Calculated properties

Fe-Au-In compound FeAu₂In (space group No. 47), -1.5% [100] uniaxial strain; HSE03 (remark: doubtful); magnetic moment 0.0 μB/atom
BaMnSb2 (space group P4/nmm); EV93; magnetic moment 0.0 μB/atom
CoFePdNi (space group P2/m); optB88-vdW; magnetic moment 1.4 μB/atom; vs lab value: CoFePdNi (alloy, Fm-3m): saturation moment per atom = 1.453 μB (50 K, isothermal magnetization)
calcium chromium oxide (Ca₂CrO₄) (space group No. 139); DFT (LDA); magnetic moment 0.3 μB/atom
FeNb2TeS5 (space group Cm); rVV10; magnetic moment 0.2 μB/atom
Dy₂S₂Te (space group No. 139), same cell size and shape as Ce₂S₂Te; r2SCAN-L; magnetic moment 2.0 μB/atom
Heusler FeCo₂Ge, -1% (001) biaxial strain; PBEsol+SOC; magnetic moment 1.3 μB/atom; vs lab value: unstrained FeCo2Ge (full-Heusler, Fm-3m): saturation moment per atom = 1.385 μB
TaTi2 (space group Fd-3m); DFT (PBEsol); magnetic moment 0.5 μB/atom
palladium iron chloride (PdFeCl₄) (space group No. 82), parallel magnetic moments; hybrid DFT (HSE06); magnetic moment 0.7 μB/atom
Mn-Cu-Au compound Mn₂CuAu₃ (space group No. 65), +3.6% shear deformation between [001] and [100]; DFT (PBEsol); magnetic moment 0.0 μB/atom
CdMnSSe (space group Pmm2), spins alternating (010) planes; PBEsol+U+SOC; magnetic moment 0.0 μB/atom
gadolinium platinum aluminum silicide (Gd₂PtAl₄Si₂) (space group No. 139); DFT (r2SCAN); magnetic moment 1.6 μB/atom
NpCuSbO (space group No. 129); WC; magnetic moment 0.8 μB/atom
chromium niobium vanadium oxide (Cr₂NbVO₈) (space group No. 10), same cell size and shape as Ti₂NbVO₈; hybrid DFT (HSE06); magnetic moment 0.5 μB/atom
CrAl2Mo2C5 (space group R3m); DFT (r2SCAN); magnetic moment 0.1 μB/atom
Fe-Co-Ni compound FeCo₃Ni₃ (space group No. 160); MS-B86bl; magnetic moment 1.4 μB/atom
NiGa2S4 (space group C2/m), -4.5% biaxial strain in the (001) plane, other dimensions held; rev-vdW-DF2; magnetic moment 0.0 μB/atom
copper manganese aluminum oxide (Cu₂MnAlO₄) (space group No. 164); hybrid DFT (HSE06); magnetic moment 0.5 μB/atom
FeCl₂F₆ (space group No. 148), pressurized to 4.5 GPa; rev-vdW-DF2; magnetic moment 0.2 μB/atom
strontium copper bromide (SrCuBr₄) (space group No. 140); TASK; magnetic moment 0.2 μB/atom
Ta-Mo-Co-Pt compound TaMoCo₅Pt (space group No. 123), same cell size and shape as TaMoCo₅Ni; DFT (LDA); magnetic moment 0.0 μB/atom
BaRhSO₆ (space group No. 149), +1.5% shear deformation between [0001] and [112̄0]; hybrid DFT (HSE06); magnetic moment 0.1 μB/atom
Sc4RhCo2Hg (space group R-3m), +2.4% biaxial strain in the (0001) plane, other dimensions held; DFT (PBEsol); magnetic moment 0.1 μB/atom
FeTl2 (space group I41/amd); DFT (PBEsol); magnetic moment 0.7 μB/atom
Mn2CrSi (space group I4/mmm); DFT (LDA) (remark: doubtful); magnetic moment 0.2 μB/atom
lithium rhenium iodide (Li₂ReI₆) (space group No. 162); DFT (r2SCAN) (remark: not the ground state); magnetic moment 0.3 μB/atom
SbNiCl₆ (space group No. 148), pressurized to 3 GPa; DFT (LDA); magnetic moment 0.1 μB/atom
γ-manganese sulfide, parallel magnetic moments; PBEsol+SOC; magnetic moment 2.4 μB/atom
barium scandium rhodium oxide (BaScRhO₆) (space group No. 163); hybrid DFT (HSE06); magnetic moment 0.2 μB/atom
rubidium copper manganese telluride (RbCuMnTe₂) (space group No. 119); PBEsol+SOC; magnetic moment 1.0 μB/atom
nickel cobalt titanium oxide (NiCo₂TiO₆) (space group No. 146); hybrid DFT (HSE06); magnetic moment 0.2 μB/atom
pyrochlore Lu₂V₂O₇ (space group No. 227), pressurized to 8 GPa; DFT (PBEsol); magnetic moment 0.2 μB/atom; vs lab value: Lu2V2O7 (pyrochlore, Fd-3m) at ambient pressure: saturation moment per atom = 0.169 μB (4.2 K)